DFT results

Formula & Space group & Method & Remark & Volume per atom [Å3/atom] & expt. \\
\hline
PbSnO$_{2}$ & Pmma, No. 51 & rev-vdW-DF2 & - & 19.4 & - \\
Mn$_{2}$Fe$_{4}$CoNi & P4mm, No. 99 & PBEsol & - & 11.0 & - \\
AlTaCSi & R3m, No. 160 & PET-OMat-S (machine-learned potential) & - & 13.4 & - \\
Hf2GeSiO8 & I-4 & MACE-MPA-0 (machine-learned potential) & - & 10.3 & - \\
TiPtSi2 & Pmc21 & PET-OMat-S (machine-learned potential) & - & 15.4 & - \\
TiZr3S8 & R-3m & optB86b-vdW & - & 22.0 & - \\
tin monosulfide & Pnma, No. 62 & PBEsol & - & 23.4 & volume 24.19 Å³/atom (diffraction) \\
ScIn2Al3Mg3O12 & Cm & r2SCAN & - & 11.0 & - \\
bismuth-I & - & PBEsol & - & 34.3 & volume 35.39 Å³/atom (diffraction) \\
Mg$_{2}$SiGeO$_{6}$ & R3, No. 146 & revPBE+D3(BJ) & doubtful: the cell isn't fully relaxed & 9.4 & - \\
Pd3PtTe4 & P-3m1 & PBEsol & - & 21.1 & - \\
MgCdTe$_{2}$ & R3m, No. 160 & PBEsol & - & 33.8 & - \\